{"compound": "beta-quartz SiO2", "system": "under biaxial strain of -2.4% in the (0001) plane, other dimensions fixed", "experiment": "unstrained SiO2 (P42/mnm): optical gap 8.75 eV (single crystal, 290 K, optical absorption threshold)", "method": "r²SCAN", "calculated lowest direct band-gap energy E_dir [eV]": 6.539}
{"compound": "I-AuBr", "space_group": "I41/amd", "system": "(110)-plane biaxial strain: +2%", "method": "r²SCAN+D3(BJ)", "calculated lowest direct band-gap energy E_dir [eV]": 2.180}
{"compound": "Zn2SnGeN4", "space_group": "Pc", "method": "HSE06@PBE", "calculated lowest direct band-gap energy E_dir [eV]": 2.078}
{"compound": "Al2PAs", "space_group": "R3m", "system": "under biaxial strain of +1.5% in the (0001) plane, other dimensions fixed", "method": "HSE06@PBE", "calculated lowest direct band-gap energy E_dir [eV]": 2.679}
{"compound": "InGaAl2O6", "space_group": "R3", "system": "(0001)-plane biaxial strain: +1.6%", "method": "GGA-PBEsol", "calculated lowest direct band-gap energy E_dir [eV]": 2.665}
{"compound": "YInAl2N4", "space_group": "Pmmm", "system": "at 7.5 GPa", "method": "HSE06@PBE", "calculated lowest direct band-gap energy E_dir [eV]": 2.663}
{"compound": "wurtzite ZnS", "space_group": "P63mc", "system": "started as wurtzite", "experiment": "band gap 3.91 eV (2H, 2 K, gap at Gamma)", "method": "LDA", "calculated lowest direct band-gap energy E_dir [eV]": 1.999}
{"compound": "Al2TaNbN4O2", "space_group": "P1", "system": "(001)-plane biaxial strain: +2%", "method": "GGA-PBE", "calculated lowest direct band-gap energy E_dir [eV]": 2.834}